First-principles data

GaAl2N3 in Immm, at 2 GPa / HSE06 / calculated band gap: 4.2 eV; vs lab value: GaAl2N3 (alloy, P63mc): band gap = 4.87 eV (film, optical transmittance and reflectance)
tetragonal Cd₂SnSiP₄ in I4̄, #82, +1.2% biaxial strain in the (110) plane / r2SCAN / lowest zone-centre optic mode frequency (negative when imaginary): 64.43 1/cm / mean electronic dielectric constant ε∞: 10.23 / directionally averaged long-wavelength refractive index: 3.199
IrNiSn4 in P4/mmm / SevenNet-0 (machine-learned potential) / lowest zone-centre optic mode frequency (negative when imaginary): 56.19 1/cm
LiLa2C3O9F in P-6m2 / r2SCAN / E_f: -2.6 eV per atom
rhombohedral TaHfCN in R3m, #160 / r2SCAN / ρλ perpendicular to the c-axis: 7.696 10⁻¹⁶ Ω m² / c-axis resistivity scaling figure of merit (ρ0λ): 14.44 10⁻¹⁶ Ω m²
rhombohedral Pt₃Te₅Se in R3, #146 / rVV10 / volume: 26 Å³ per atom
Ba2CaB2Se5S in P1 / SevenNet-l3i5+D3(BJ) (machine-learned potential) / bulk elastic modulus: 34 GPa
orthorhombic CdHgZn₂Te₄ in Amm2, #38 / PBEsol / electron effective mass m*: 0.03 m_e